As measured, I3Si (R-3) has a volume of 40.90 Å³/atom (173 K, diffraction). Calculations on I3Si [No. 148] with rev-vdW-DF2 yield a V/N of 40.8 A^3/atom. In the lab, GePt (Pnma) shows a volume of 16.14 Å³/atom (diffraction). Calculations on GePt [No. 194] with PBEsol yield a V/N of 16.9 A^3/atom. Calculations on In3N7Sc4 [No. 139] (I4/mmm-type order, 38% pairs of dissimilar atoms) with r2SCAN yield a V/N of 12.0 A^3/atom. With PBEsol, we obtain for Ag2Cu3Rh [No. 156] a V/N of 13.6 A^3/atom.